First-principles data

When Cs2HgSe2 in Pbam (on the r2SCAN+rVV10 structure) is calculated with an optimally tuned hybrid with spin-orbit coupling, the theoretical lowest direct bandgap is 3.84 eV. When it is measured, the band gap is 2.9 eV (powder, diffuse reflectance). When Heusler Co2FeSi is calculated with BEEF-vdW, with its ensemble's spread, the E_f is -0.3 eV atom⁻¹. In the lab, it shows a formation enthalpy of -154 kJ/mol (powder, 298 K, high-temperature direct synthesis calorimetry). When double perovskite cesium sodium iron chloride is calculated with r2SCAN+rVV10 (remark: with HSE06's ε∞), the frequency of the highest optical mode at Γ with LO–TO splitting is 304 cm⁻¹. When ferroelectric strontium bismuth niobate is calculated with PBE+D3, the frequency of the highest optical mode at Γ with LO–TO splitting is 861 cm⁻¹.